| Crystal | Symmetry | System | Method | Remark | Volume [Å³ per atom] | observed |
|---|---|---|---|---|---|---|
| ordered GeZr₀.₅Ti₀.₅O₃ | #225 | - | BLYP | - | 13.3 | - |
| cubic barium stannate | - | started as P4mm | PBE | - | 14.5 | volume 13.87 Å³/atom (diffraction) |
| zirconium ditelluride (ZrTe₂) | #64 | - | r2SCAN+D3(BJ) | - | 31.9 | - |
| WSTe | #187 | - | PBE+D3(BJ) | - | 20.4 | - |
| Ti₃NbAl₂C₂ | #164 | P-3m1 order with 17% unlike pairs | LDA | - | 13.5 | - |
| CsGeI3 | R3m | -1% biaxial strain in the (11-20) plane | MACE-MPA-0 (machine-learned potential) | - | 45.5 | unstrained CsGeI3 (R3m): volume 42.79 Å³/atom (293 K, diffraction) |
| ordered ZnSn₀.₅Ge₀.₅O₃ | #146 | -1.2% biaxial strain in the (0001) plane | optB88-vdW | - | 11.0 | - |
| KTiPBr₂ | #187 | - | PBEsol | - | 27.7 | - |
| Pb2CdSe3 | P-3m1 | - | PBEsol | - | 26.2 | - |
| PdMoTe4 | P-3m1 | at 1.5 GPa | LDA | - | 23.9 | - |
| Pb3SnTi2O9 | Cmm2 | - | PBE+U | - | 13.7 | - |
| 2H-silver | - | -1.5% biaxial strain in the (11-20) plane | EAM (force field) | - | 17.0 | unstrained Ag (P63/mmc): volume 17.81 Å³/atom (diffraction) |
| ordered Cs₀.₆Na₀.₄Br | #139 | - | PBEsol | - | 39.8 | - |
| rock-salt zirconium nitride | #225 | - | WC | - | 11.9 | volume 11.99 Å³/atom (diffraction) |
| B33 ZrNi | Cmcm | -1.6% biaxial strain in the (001) plane | EAM (force field) | doubtful: it relaxed to a cell whose proportions differ from the given one's by over 8% | 15.6 | unstrained ZrNi (Cmcm): volume 16.65 Å³/atom (diffraction) |
| InGaO₃ | #140 | at 9 GPa | PBE | - | 10.7 | InGaO3 (P63/mmc) at ambient pressure: volume 11.42 Å³/atom (diffraction) |